## B20 cobalt monogermanide [P213, #198]
r2SCAN results
volume: 12.1 Å³/atom

## K2Pb2O3 [I213]
r2SCAN results
volume: 21.5 Å³/atom
experimental value: volume 21.31 Å³/atom (diffraction)

## PbGaF7 [P21, #4]
r2SCAN results
volume: 12.6 Å³/atom

## GaAsO4 (gallium orthoarsenate) [I-4, #82]
r2SCAN results
volume: 16.2 Å³/atom
experimental value: GaAsO4 (P3121): volume 13.63 Å³/atom (293 K, diffraction)

## SrLaScZrO6 [Pc, #7]
r2SCAN results
volume: 13.6 Å³/atom

## LuY12Mg45 [R3m, #160]
r2SCAN results
volume: 25.0 Å³/atom

## InAl4Sb4As [R3m, #160]
r2SCAN+rVV10 results
volume: 28.9 Å³/atom

## YPt5Al [P4/mmm, #123]
r2SCAN results
volume: 16.8 Å³/atom

## Sc2TaSn2N2 [P-6m2, #187]
r2SCAN results
volume: 15.9 Å³/atom

## SrBiAlTiO6 [R3, #146]
r2SCAN results
volume: 11.7 Å³/atom

## Ti2TaN3 [C2/m, #12]
r2SCAN results
volume: 9.9 Å³/atom

## K4(S4)(SH)2 [P1]
r2SCAN+rVV10 results
volume: 26.4 Å³/atom